First-principles data

Within DFT-PBEsol, Ga1 In4 N5 in No. 160 is found to have a lowest zone-centre optic mode frequency (negative when imaginary) of 52.60 1/cm, a κl,avg (300 K) of 52.36 W/m·K, a κL perpendicular to c at 300 K of 58.42 W/m·K and an average lattice thermal conductivity of the isotopically pure crystal at 300 K of 53.19 W/m·K. As measured, In0.80Ga0.20N (alloy, P63mc) has a thermal conductivity of 5.3 W/(m K) (film, 723 nm, 295 K, time-domain thermoreflectance). Within DFT-PBEsol, wolframite-type InVO4 is found to have a lowest zone-centre optic mode frequency (negative when imaginary) of 87.94 1/cm, a κl,avg (300 K) of 4.467 W/m·K and an average lattice thermal conductivity of the isotopically pure crystal at 300 K of 4.469 W/m·K. Within DFT-PBEsol, C2 Ta1 Zr2 in No. 15 is found to have a lowest zone-centre optic mode frequency (negative when imaginary) of 124.3 1/cm, an e-ph coupling constant of 0.317 and a conduction-electron mean free path at 300 K of 7.909 nm. Al4 Pt1 Sn1 in No. 123 was studied in PET-OMat-S (machine-learned potential), where its lowest zone-centre optic mode frequency (negative when imaginary) equals 63.74 1/cm. ZrRh2Li in P4/mmm was studied in HSE12, where its lowest zone-centre optic mode frequency (negative when imaginary) equals 132.2 1/cm. Within DFT-HSE06, Ge1 Ti1 in No. 198 (on the lattice of CrGe) is found to have a lowest zone-centre optic mode frequency (negative when imaginary) of -39.84 1/cm. La1 Na1 O1 Te1 in No. 129 (on the lattice of LaNaOSe) was studied in DFT-PBEsol, where its lowest zone-centre optic mode frequency (negative when imaginary) equals 80.29 1/cm, its mean electronic dielectric constant ε∞ equals 6.523, its zero-frequency electronic refractive index (directional average) equals 2.554 and its refractive index difference ne − no equals -0.136. Within rVV10, ZrSn3S8 in R-3m is found to have a lowest zone-centre optic mode frequency (negative when imaginary) of -38.66 1/cm. Ag1 Cu2 Ru1 in No. 216 was studied in PET-OMat-S (machine-learned potential), where its lowest zone-centre optic mode frequency (negative when imaginary) equals 138.3 1/cm. Within MACE-MPA-0 (machine-learned potential), Al3 As6 In4 P1 in No. 160 is found to have a lowest zone-centre optic mode frequency (negative when imaginary) of 26.65 1/cm. Within MACE-MPA-0 (machine-learned potential), A15 Fe (-1.2% biaxial strain in the (001) plane) is found to have a lowest zone-centre optic mode frequency (negative when imaginary) of 127.8 1/cm. Mg1 P4 in No. 14 (at 2.5 GPa) was studied in DFT-PBEsol, where its lowest zone-centre optic mode frequency (negative when imaginary) equals 122.3 1/cm, its κl,avg (300 K) equals 9.207 W/m·K and its average lattice thermal conductivity of the isotopically pure crystal at 300 K equals 9.296 W/m·K.